formula; symmetry; experiment; method; volume [Å³ per atom]
Cd₂MgHgS₂Te₂; No. 8; -; r2SCAN meta-GGA; 29.6
GeBiSbTe4; P2; -; r2SCAN meta-GGA; 34.0
TlGaSeS; No. 69; -; PET-OMAD-S (machine-learned potential); 24.2
reidite (ZrSiO₄); -; volume = 9.81 Å³/atom (diffraction); rigid-ion Morse (force field); 9.9